DFT results

Compound; Space group; System; experiment; Functional; Remark; Theoretical band gap [eV]
hcp palladium(10-10) slab; -; 4.7 Å thin film; bulk Pd (Fm-3m): band gap 0 eV (a metal, no gap); r2SCAN; -; 0.00
rutile tin dioxide(1 1 0) slab; P42/mnm; 6.7 Å thin film; bulk SnO2 (rutile, P42/mnm): band gap 3.7 eV; HSE06@PBE; -; 2.63
CsRbHfF6; P3m1; -; -; vdW-DF-C09; -; 7.42
Ge1 Se1 Sn1 Te1; -; 2D sheet; -; PBE+rVV10L; -; 0.89
InGaS2; R3m; -; -; LDA; -; 0.89
Ba2 O6 Pb1 Zr1; P4/mmm; -; -; r2SCAN; -; 0.94
Ge1 S1 Sn1 Te1(0 1 0) slab; Cm; 8.4 Å thin film; -; HSE06@PBE; -; 1.32
Hf1 O8 Si2 Zr1; I-4m2; -; -; HSE06; -; 6.47
Au1 Cu1 Sn6 Zr10; P-31m; -; -; PBE; -; 0.00
Ag1 Br2 Cu1; R3m; -; -; RPBE; -; 0.60
In1 N3 Sc2; C2/m; -; -; HSEsol; -; 2.61
ScInN2; -; (100) film, about 10 Å thick ({110} on the underlying cubic axes), with Al for the outermost Sc; -; PBE; -; 0.00
S1 Se1 Zn2(0 1 0) slab; Cm; 5.8 Å thin film; -; PBE0@PBE; -; 4.30
boron nitride; P-6m2; 2D sheet, thickness of 4 layers; BN (P-6m2): optical gap 5.83 eV (film, 1 layer, UV-vis absorption); HSE06@PBE; -; 5.64
nickel; -; (0001) thin film, approximately 8 Å thick; -; PBE; -; 0.00
PbCdSSe; P3m1; (11-20) surface, 4.1 Å film; -; HSE06@PBE; -; 1.43
Hf1 S2 Se2 Sn1; P2/m; 2D sheet, thickness of 2 layers; -; LDA; -; 0.00
Ag1 Br6 Cs1 In1 K1; F-43m; -; -; PBE; doubtful: so small a gap may close between the k-points; 0.05
Ga2 In1 N3; Cmc21; -; -; TPSS; -; 0.97
rock salt lanthanum monoselenide(1 1 0) slab; Fm-3m; 6.3 Å thin film; bulk LaSe (NaCl type, Fm-3m): band gap 0 eV (a metal, no gap); PBE; -; 0.00
Al5 As2 P3; Imm2; -; -; PBE+D3; -; 1.36
Al2 As1 Sb1; P-4m2; -; -; PBE; -; 0.71
pyrite-type palladium disulfide; -; -; PdS2 (Pbca): band gap 0.8 eV (powder, upper end of quoted experimental range 0.7-0.8 eV); optB86b-vdW; -; 0.00
Al1 As1 In1 P1(11-20) slab; R3m; 4.1 Å thin film; -; PBEsol; -; 1.90
Ge3 O8 Ti1; P3m1; -; -; HSEsol; -; 5.09
Al2 Co1; -; (001) thin film, approximately 8 Å thick; -; PBEsol; doubtful; 0.00
S1 Se1 W1; P-3m1; 2D sheet, thickness of 4 layers; S1 Se1 W1 (P3m1): optical gap 1.89 eV (film, 1 layer, 4 K, reflectance contrast and photoluminescence); HSE06@PBE; -; 1.21
Ag2 Br1 Cl1; P4/mmm; -; -; HSE06; -; 2.01
Fe1 Mo1 Si2(0 0 1) slab; P21; 14.0 Å thin film; -; PBE; -; 0.00
Ni1 Ru1 Si2; P21; -; -; PW91; -; 0.00
Ge2 Se1 Sn1 Te2(11-20) slab; P3m1; 6.3 Å thin film; -; HSE06@PBE; -; 1.15
Ca1 Ga1 Ge1 H1(11-20) slab; P3m1; 4.2 Å thin film; -; r2SCAN; -; 0.70